V<sub>9</sub>Zr [P-6m2] / GGA-PBEsol / volume per atom 14.1 Å3/atom
Hf2P [P-62m], +1.5% biaxial strain in the (0001) plane / r²SCAN / volume per atom 18.0 Å3/atom
hexagonal gallium nitride, +3% biaxial strain in the (11-20) plane / LDA / volume per atom 11.6 Å3/atom; vs experiment: unstrained GaN (P63mc): volume 11.52 Å³/atom (diffraction)
BiSb<sub>3</sub>Se<sub>2</sub>Te<sub>4</sub> [Cm], +2.25% uniaxial strain along [010] / PBE+D3(BJ) / volume per atom 30.4 Å3/atom
GaAl<sub>3</sub>O<sub>6</sub> [Cm], +2% uniaxial strain along [100] / GGA-PBE / volume per atom 10.1 Å3/atom
rock-salt tantalum carbide [Fm-3m], -3% biaxial strain in the (001) plane / LDA / volume per atom 10.2 Å3/atom; vs experiment: unstrained TaC (Fm-3m): volume 11.04 Å³/atom (diffraction)
Tl3ClBr2 [P-6m2], +2.4% biaxial strain in the (0001) plane / PET-MAD-S 1.6 (machine-learned potential) / volume per atom 36.8 Å3/atom
Ca<sub>3</sub>Pb [Pm-3m], +0.8% uniaxial strain along [001] / GGA-PBEsol / volume per atom 31.2 Å3/atom
TiNiSi4 [P2/c] / SCAN / volume per atom 13.2 Å3/atom
AuGaAl [F-43m], +4.5% biaxial strain in the (001) plane / GGA-PBEsol / volume per atom 18.7 Å3/atom
W<sub>4</sub>MoN<sub>5</sub> [Cm], at 12 GPa / r²SCAN / volume per atom 9.9 Å3/atom
RbKCa<sub>2</sub>F<sub>6</sub> [Fm-3m], +2% uniaxial strain along [001] / r²SCAN / volume per atom 17.8 Å3/atom